Simulation summary

formula	symmetry	method	remark	formation energy [eV per atom]	experiment
trigonal Zr3Se5Te	P3m1	BEEF-vdW	-	-1.3	-
trigonal Cu2GeS3	P31m	HSE	doubtful: it includes the strain energy of another functional's geometry	-0.3	Cu2GeS3 (Cc): formation enthalpy = -213.7 kJ/mol, or -0.3691 eV/atom (298 K, EMF with Cu4RbCl3I2 solid electrolyte)
orthorhombic yttrium rhodium carbide YRhC2	Amm2	GGA-PBEsol	-	-0.4	-
monoclinic CdSbO2I	P21/m	HSE	-	-1.1	-
Cs3KRb2Au3Cl3	Cm	MS-B86bl	doubtful: it includes the strain energy of another functional's geometry	-1.1	-
trigonal cesium potassium titanium fluoride CsKTiF6	P312	rev-vdW-DF2	-	-3.3	-
monoclinic MoTlOCl4	C2	r²SCAN	doubtful: it includes the strain energy of another functional's geometry	-1.4	-
orthorhombic Zr-V-Co compound ZrVCo	Imma	TPSS	doubtful: it includes the strain energy of another functional's geometry	-0.2	-
YInGa	P3m1	GGA-PBEsol	-	-0.5	-
trigonal TiReSSe3	P3m1	BEEF-vdW	-	-0.6	-
TiRuAu2	P4/mmm	LAK	-	-0.2	-
tetragonal Nb-Mo compound Nb5Mo3	P4/mmm	WC	-	-0.1	-